compound; symmetry; system; theory; result; experiment
CoF2; P42/mnm; -; HSE06; "largest atomic magnetic moment 2.65 μ_B; spontaneous magnetization 0.00 T; energy change from FM to the most stable non-FM ordering -12 meV per magnetic atom"; ordered moment = 2.57 μB (for Co, at a low temperature)
(1 3 1)-oriented orthorhombic Mn1 Pd5 surface; Cmmm; -; r2SCAN; surface formation energy 1.54 J m-2; -
orthorhombic Rb2 S5; P212121; -; r2SCAN; "shear modulus μ 6 GPa; Young's modulus 16 GPa"; -
kurgantaite (SrCaB5O9Cl·H2O); -; -; r2SCAN; net magnetization 0.00 μB per atom; -
tetragonal Li1 Nb3 O10 Sr2; I-4m2; -; G0W0 from r2SCAN; "lowest direct r2SCAN+G0W0 bandgap 3.90 eV; minimum direct gap minus fundamental gap from G0W0 on top of r2SCAN 0.50 eV"; -
LaNiO2(O2); P-1; -; r2SCAN; formation energy -1.89 eV atom⁻¹; -
(0 1 0)-oriented orthorhombic Al1 S3 Y1 surface; Ama2; -; r2SCAN+rVV10; valence band maximum below the vacuum level 7.20 eV; -
tetragonal Te2 V3; I4/mmm; -; r2SCAN; "shear modulus μ 22 GPa; Young's modulus 56 GPa"; -
tetragonal Be1 Cd1 P4 Sn2; I-4; -; HSE06; calculated smallest direct gap 1.62 eV; -
orthorhombic B4 Mg1; Pnma; -; derived from r2SCAN and from diffusion Monte Carlo on cohesion (with LDA's fixed nodes); cohesive energy density (CED) from diffusion quantum Monte Carlo 0.592 eV/Å³; -
(0 0 1)-oriented orthorhombic Co2 Ge1 surface; Pnma; -; r2SCAN; surface formation energy 1.52 J m-2; -
orthorhombic perovskite BiInO3; Pna21; -; r2SCAN; net magnetization 0.00 μB per atom; -
(1 0 0)-oriented orthorhombic Ba1 C1 I1 N1 O1 surface; Pnma; -; r2SCAN; surface formation energy 0.25 J m-2; -
rhombohedral YOF; R-3m; -; HSE06; calculated smallest direct gap 6.64 eV; band gap = 7.2 eV (powder)
L21 Co2FeIn; -; -; r2SCAN; formation energy 0.04 eV atom⁻¹; -
ilmenite-type NaNbO3; R-3; -; HSE06; calculated band-gap energy 5.66 eV; NaNbO3 (Pbcm): band gap = 3.78 eV (295 K, spectroscopic ellipsometry)
orthorhombic CoTe2; Pnnm; -; r2SCAN; B_0 75 GPa; -
hexagonal Al2 Fe3 Ge1; P63/mmc; -; r2SCAN; B_0 143 GPa; -
monoclinic As2 Te4 Zr5; C2/m; -; r2SCAN+rVV10; "shear modulus μ 42 GPa; Young's modulus 107 GPa"; -
monoclinic Fe1 O1; C2/c; -; HSE06; "largest atomic magnetic moment 3.39 μ_B; spontaneous magnetization 0.00 T; energy change from FM to the most stable non-FM ordering -47 meV per magnetic atom"; Fe1 O1 (Fm-3m): ordered moment = 4.03 μB (for Fe, for the composition Fe₀.₉₉O, at 8 K, by neutron diffraction, on a powder)
(1 1 0)-oriented cubic Ga6 Pt7 Sc4 surface; Im-3m; -; r2SCAN; surface formation energy 1.70 J m-2; -
monoclinic Mg6 S5 Se1; C2/m; -; diffusion Monte Carlo on cohesion (with LDA's fixed nodes); DMC atomization energy per atom 3.90 eV atom⁻¹; -
AgCu2SbTe4; I-4; (102) surface; r2SCAN+rVV10; surface formation energy 0.38 J m-2; -
monoclinic In3 S2 Se2; C2/m; -; r2SCAN; atomic volume 24.0 Å³ per atom; -